Calculated properties

Experiment gives PbSe (Fm-3m) a volume of 28.71 Å³/atom (diffraction). r²SCAN+rVV10 gives tetragonal PbSe (lead(II) selenide) in I4$_{1}$/a, tetragonal a cell volume per atom of 29 Å³ per atom.
DFT-HSE06 gives orthorhombic TlPdSb$_{2}$O$_{8}$ in Immm, orthorhombic a magnetic moment per atom of 0.0 Bohr magnetons per atom.
DFT-r2SCAN predicts that monoclinic Ca(IO$_{3}$)$_{2}$ (calcium iodate) in C2/c, monoclinic has a calculated smallest direct band-gap energy E$_{g}$,dir of 4.28 eV.
DFT-r2SCAN predicts that monoclinic AgVWO$_{6}$ in Cm, monoclinic has a ρ$_{calc}$ of 6.25 g/cc, a signed distance to the hull of all other phases (positive above) of 22 meV atom⁻¹ and an atomization energy per atom of 5.65 eV atom⁻¹.
DFT-r2SCAN gives NaTl2LuF6 in Fm-3m a cell volume per atom of 17 Å³ per atom.
DFT-r2SCAN predicts that BaSrPb in Pnma has a formation enthalpy of -0.8 eV atom⁻¹.
DFT-r2SCAN gives tetragonal SrBe(CN$_{2}$)$_{2}$ in I$\bar{4}$2d, tetragonal a cell volume per atom of 12 Å³ per atom.
DFT-r2SCAN predicts that Sr2NiNbO6 in P4/m has a cell volume per atom of 12 Å³ per atom.
DFT-r2SCAN gives shandite Co$_{3}$In$_{2}$S$_{2}$ a magnetic moment per atom of 0.0 Bohr magnetons per atom.
Experiment gives Li3PS4 (amorphous) a Young's modulus of 17 GPa (75Li2S-25P2S5 glass, approximate, compression stress-strain curve). DFT-r2SCAN predicts that γ-lithium orthothiophosphate has a shear modulus of 15 GPa and a tensile modulus of 38 GPa.
DFT-r2SCAN predicts that cubic Y$_{4}$Ir$_{7}$Ga$_{6}$ in Im$\bar{3}$m, cubic (NM calculation) has a shear modulus of 77 GPa and a tensile modulus of 198 GPa.
r²SCAN+D4 gives monoclinic Y$_{3}$SbSe$_{6}$ in P2$_{1}$/m, monoclinic a formation enthalpy of -1.6 eV atom⁻¹.
DFT-HSE06 gives SrZnSbH in P63mc a calculated smallest direct band-gap energy E$_{g}$,dir of 1.66 eV and a ρ$_{calc}$ of 5.21 g/cc.
DFT-r2SCAN gives hexagonal KZnP in P6$_{3}$/mmc, hexagonal a B$_{0}$ of 42 GPa.
r²SCAN+U gives monoclinic Co$_{2}$(AsO$_{4}$)(OH) (cobalt hydroxyarsenate) in Cc, monoclinic a maximum altermagnetic splitting ΔE$_{max}$ of 0.18 eV, an average altermagnetic spin splitting of 0.043 eV and an energy gain of the most stable altermagnetic configuration over the lowest non-altermagnetic one of 2.1 meV per magnetic atom.
DFT-HSE06 predicts that Co7O8 in Fm-3m has an E$_{g}$^HSE06 of 0.00 eV.
DFT-PBE gives monoclinic Gd$_{2}$Be$_{2}$O$_{5}$ in Cc, monoclinic a magnetic moment per atom of 0.0 Bohr magnetons per atom.
Experimentally, Cs3Sb (Fm-3m) has a density of 4.4 g/cm³ (cubic). DFT-r2SCAN predicts that cubic caesium antimonide has a ρ$_{calc}$ of 4.41 g/cc and an atomization energy per atom of 1.67 eV atom⁻¹.
r²SCANh predicts that tetragonal Pb$_{2}$ZrTiO$_{6}$ (PZT 50/50) in I4mm, tetragonal has a cell volume per atom of 13 Å³ per atom.
DFT-r2SCAN predicts that monoclinic CuGeTeO$_{6}$ in Pc, monoclinic has a calculated band gap E$_{g}$ of 0.3 eV.
DFT-HSE06 predicts that cubic BeP$_{2}$O$_{4}$F$_{4}$ in I2$_{1}$3, cubic has a calculated smallest direct band-gap energy E$_{g}$,dir of 8.17 eV.
DFT-r2SCAN gives tetragonal KLiF$_{2}$ in P4/nmm, tetragonal a formation enthalpy of -3.1 eV atom⁻¹.
r²SCAN+rVV10 predicts that Zn3In2S6 in P3m1 has a formation enthalpy of -0.8 eV atom⁻¹.
DFT-HSE06 gives MgVO3 in P-1 a calculated smallest direct band-gap energy E$_{g}$,dir of 3.05 eV.